## rock-salt tantalum carbide [Fm-3m]
PBEsol with spin–orbit coupling results
plasma frequency: 8.3 eV
v_F,rms: 0.96 ×10⁶ m/s
density of states at the Fermi level for both spins: 0.31 per eV per atom
λ_e-ph: 0.77
transport e-ph coupling strength (λ_tr): 1.02
phonon energy at which the cumulative transport electron-phonon coupling reaches half its total: 16 meV
expt.: plasma energy 7.9 eV (fit to optical phase data), electron–phonon coupling constant 0.65 (rock salt, powder, by McMillan's formula, specific heat and Tc with McMillan formula)

## CuScZrSe4 [Imma], electron carriers
HSE06 with spin–orbit coupling results
Seebeck coefficient α for a doping density of 1e+18/cm³ at 600 K: -204 μV K⁻¹
Seebeck coefficient α for a doping density of 1e+19/cm³ at 600 K: -221 μV K⁻¹
Seebeck coefficient α for a doping density of 1e+20/cm³ at 600 K: -99 μV K⁻¹